Crystal, Symmetry, System, Method, Remark, Calculated minimum vertical band gap [eV], experiment
WMoO6, Pm, +2% biaxial strain in the (001) plane, GW (G0W0 from PBE), -, 3.988, -
Cd4P6ICl, "C2, No. 5", +1.6% equibiaxial strain in (010), PBE0@PBE, -, 2.867, -
GeSi2, "Imma, No. 74", -, PBE, -, 0.518, -
ordered SnS1.5Se0.5, -, "two-dimensional structure, uniaxial ε = +6% along the shortest lattice translation", HSE06, -, 1.837, -
Li2TiMoO6, "R-3, No. 148", in the Li2HfMoO6 lattice, PBEsol+U, -, 1.732, -
B1 potassium fluoride, -, "uniaxial strain ∥ [001]: +2%, transverse dimensions constant", HSE06, -, 8.152, unstrained KF (Fm-3m): band gap 10.8 eV
cubic tin dioxide, "Pa-3, No. 205", -2% equibiaxial strain in (111), PBE0@PBE, -, 2.992, unstrained SnO2 (P42/mnm): band gap 3.6 eV (bulk)
ordered W0.75Mo0.25O3, "P4, No. 75", "+2% biaxial strain parallel to (001), zero out-of-plane strain", PBE, doubtful: the gap is so narrow that the bands may be crossed or inverted, 0.114, -
LuNbO4, P-4m2, -, PBEsol0, -, 4.141, -
ScInGa2O6, "P-3m1, No. 164", -, r²SCAN, -, 2.976, -
Ga2AlP3, "I-4m2, No. 119", -0.8% equibiaxial strain in (001), GW (G0W0 from PBEsol), -, 2.565, -
BiSbSeTe2, "R3m, No. 160", +2.4% uniaxial deformation along [0001], PBE+D3(BJ), doubtful: the gap is so narrow that the bands may be crossed or inverted, 0.143, -
InGaO3, "I4/mcm, No. 140", at a pressure of 3 GPa, PBE+D3(BJ), -, 0.467, "InGaO3 (β-Ga2O3 type, C2/m) at ambient pressure: band gap 3.3 eV (approximate)"
Ga4AlBN6, "P3m1, No. 156", -, HSE06@PBE, -, 3.793, -
2H-chromium diselenide, -, +2% equibiaxial strain in (0001), PBE0, -, 1.770, "CrSe2 (1H (trigonal prismatic) monolayer, P63/mmc): band gap 0.75 eV (monolayer, film, nanostructure, scanning tunneling spectroscopy)"
ZnCl2 (zinc chloride), -, two-dimensional structure, PBE+U, -, 4.620, -
LaYAl2O6, I-42m, "-4.5% uniaxial strain along [001], other dimensions held", PBEsol, -, 3.886, -
InScSTe2, -, "sheet, +1% biaxial strain in its plane", LAK, -, 1.493, -
ordered AlAs0.5Sb0.5, "C222, No. 21", -3% uniaxial deformation along [100], LAK, -, 1.714, -
Mg2AsCl, R3m, -, HSE06, -, 0.680, -
cubic SrTiO3, Pm-3m, +2% uniaxial strain along [001], GW (G0W0 from PBEsol), -, 3.597, "unstrained SrTiO3 (cubic perovskite, Pm-3m): smallest direct gap 3.77 eV (single crystal, 300 K, spectroscopic ellipsometry)"
ordered Ge0.25Si0.75O2, "C2, No. 5", +1.6% uniaxial deformation along [010], r²SCAN, -, 5.532, -
rutile germanium dioxide, "P4_2/mnm, No. 136", +0.8% uniaxial deformation along [100], PBEsol, -, 1.550, "unstrained GeO2 (rutile, P42/mnm): band gap 4.68 eV (10 K, optical absorption)"
Sc4AsN3, "Cm, No. 8", -, HSE03, -, 2.044, -
Cu2CdWO4, I4mm, at 16 GPa, LDA, -, 1.005, -
InAl2P3, "P3m1, No. 156", -, r²SCAN, -, 2.435, -
YPb2TaO6, "Amm2, No. 38", +3% uniaxial deformation along [010], PBE0, -, 4.745, -
InGaP2, P-4m2, on the lattice of InGaAs2, HSE06, -, 1.060, "unstrained InGaP2 (alloy, F-43m): band gap 1.9 eV (295 K)"
GaB4N5, R3m, +2% biaxial strain in the (10-10) plane, r2SCAN+rVV10, -, 2.872, -
Zr5SiN8, "F-43m, No. 216", -, HSE06@PBE, -, 2.103, -
Ca3SiO, Imma, -, HSE06@PBE, -, 0.807, "band gap 0.87 eV (powder, diffuse reflectance)"
portlandite (CaH2O2), -, +0.75% equibiaxial strain in (0001), PBE+D3(BJ), -, 4.252, -